Computed values

trigonal CSi in P3m1
functional: GFN1-xTB (tight binding)
volume: 11.3 Å³/atom
observed: CSi (R3m): volume = 10.33 Å³/atom (diffraction)

CaI8Pb3, 2D sheet, isotropic in-plane strain of +3%
functional: PBE+D3(BJ)
electron affinity: 3.94 eV

PdFe in Pm-3m
functional: r2SCAN+rVV10
remark: not the ground state; without LO-TO splitting
top optical phonon: 184 cm-1

hexagonal AlInO3 in P63/mmc
functional: DFT (PBE)
elastic constant C33: 297.6 GPa
elastic constant C44: 110.8 GPa
Poisson's ratio (Hill average): 0.292
longitudinal speed of sound in a polycrystal: 7.323 km/s
transverse speed of sound in a polycrystal: 3.971 km/s
elastic Debye temperature: 588.7 K

Sb8Se3Te in P3m1, -3.6% biaxial strain in the (0001) plane
functional: DFT (r2SCAN)
strain normal to the (0001) plane: 5.979 %

rhombohedral AlCoCu2 in R-3m
functional: PET-OMat-S (machine-learned potential)
shear modulus (Hill average): 46.83 GPa
Young's modulus (Hill average): 126.3 GPa
elastic constant C11: 204.0 GPa
elastic constant C12: 112.3 GPa
elastic constant C13: 93.53 GPa
elastic constant C33: 241.4 GPa

beta-tin Ge in I41/amd
functional: DFT (PBE)
density of states within about 0.2 eV of the Fermi level: 0.408 states/eV per atom
mean Fermi velocity: 13.20 10⁵ m/s

tetragonal AgCoZn2 in P4/mmm, (001)-plane biaxial strain: +0.5%
functional: DFT (PBEsol)
mean Fermi velocity: 4.938 10⁵ m/s

tetragonal NbO4V in P-421m, spin polarization neglected
functional: DFT (PBE)
volume: 11.0 Å³/atom

orthorhombic AsBiO4 in Cmmm
functional: SevenNet-l3i5 (machine-learned potential)
shear modulus (Hill average): 62.77 GPa
Young's modulus (Hill average): 165.3 GPa

HfSSe, 2D sheet, isotropic in-plane strain of +1.6%
functional: DFT (PBEsol)
lowest optical phonon at the zone centre (negative if imaginary): 110.5 cm⁻¹

monoclinic Cd4SSeTe2 in Pm
functional: PET-OMat-S (machine-learned potential)
lowest optical phonon at the zone centre (negative if imaginary): 25.01 cm⁻¹

CoCuSeTe, 2D sheet
functional: PET-OMat-S (machine-learned potential)
energy of formation: -0.03 eV/atom

WMo3Te8 in Pmm2, +1.5% shear strain between [010] and [001]
functional: rev-vdW-DF2
mean distance to the nearest neighbour: 2.731 Å
shortest distance from Te to its first shell of neighbours: 2.729 Å
longest distance from Te to its first shell of neighbours: 2.737 Å

monoclinic AlAuB7Ru3 in Pm
functional: DFT (PBEsol)
lattice constant a: 4.027 Å
lattice constant b: 2.913 Å
lattice constant c: 10.30 Å
density: 8.300 g/cm³
mean distance to the nearest neighbour: 1.989 Å
β of the conventional cell: 94.04 °

rhombohedral AlAs4Ga5P2 in R3
functional: PBEsol+D3
mean electron mass: 0.11 m_e

cubic Cs3Sb in Fm-3m, -1% uniaxial strain along [110]
functional: PBE+rVV10L
remark: doubtful
hole mass (harmonic mean over directions): 0.711 m_e

rhombohedral graphite (C) in R-3m, C2/m before relaxation
functional: optB86b-vdW
volume: 8.7 Å³/atom
observed: volume = 8.74 Å³/atom (diffraction)

Bi2Te3 in R-3m, -1% biaxial strain in the (0001) plane
functional: GFN1-xTB (tight binding)
energy relative to the unstrained cell: 0.800 meV/atom
mean in-plane stress, positive in tension: -0.424 GPa

rhombohedral AlGaSe3 in R32
functional: MACE-MPA-0 (machine-learned potential)
volume: 21.6 Å³/atom

trigonal MoS2Se2W in P-3m1, uniaxially strained by +1% along [1-100]
functional: PBE+D3(BJ)
remark: doubtful: the gap is so narrow that the bands may be inverted
hole mass (harmonic mean over directions): 0.985 m_e

Be2ZnCd3Se6 in P1
functional: SevenNet-0+D3(BJ) (machine-learned potential)
volume: 23.2 Å³/atom

tetragonal Cu3MgPdV3 in P4mm
functional: DFT (PBEsol)
density of states within about 0.2 eV of the Fermi level: 0.600 states/eV per atom

monoclinic Cl2P2PtZr in Pm
functional: PBE+D3(BJ)
volume: 20.8 Å³/atom